Computed values

CsTl2NbSe4 [I-42m, No. 121] / PBEsol / elastic modulus C13: 6.27 GPa / elastic modulus C33: 29.93 GPa / elastic modulus C44: 2.60 GPa / Poisson's ratio (Voigt–Reuss–Hill average): 0.359 / longitudinal sound velocity vl (polycrystalline): 2.119 km/s / transverse elastic wave velocity in the polycrystal: 0.994 km/s
Hg2SnPbP4 [I-4, No. 82] / r2SCAN (remark: without LO-TO splitting) / top zone-centre optical mode: 328 cm⁻¹
HgMg2S2Se [R3m] / HISS+SOC / average volume per atom: 25 Å3/atom
powellite (CaMoO4) / PET-MAD-S 1.6 (machine-learned potential) (remark: without LO-TO splitting) / top zone-centre optical mode: 863 cm⁻¹ [measured: highest zone-centre phonon 879 cm⁻¹ (spontaneous Raman)]
Ir2Ni4In2BC [I4/mmm, No. 139] / r2SCAN / crystallographic density Dx: 11.56 g/cm^3 / mean distance to the closest neighbouring atom: 2.123 Å / a-axis lattice constant: 5.569 Å / c-axis lattice parameter: 8.071 Å / mean separation ⟨d⟩ between boron and its 6 closest neighbors: 2.016 Å / mean separation ⟨d⟩ between carbon and its 6 closest neighbors: 1.955 Å
KGaO2 [Pna21, No. 33] / HSE06 / calculated lowest direct bandgap: 4.884 eV
Fe3CoB2 [Fmm2, No. 42] / optB86b-vdW / magnetic moment per atom: 1.0 μ_B/atom
cubic LiRhO2 / HSE06 / calculated lowest direct bandgap: 3.374 eV